compound & symmetry & method & result & experiment \\
\hline
zincblende ZnS & F-43m, No. 216 & r²SCAN & hole effective mass (harmonic mean over directions) 0.399 m₀ & hole mass 0.59 m_e (zincblende, 300 K) \\
KH & Fm-3m & GGA-PBEsol & bulk modulus B_0 15 GPa & bulk modulus 15.6 GPa (powder, high-pressure X-ray diffraction) \\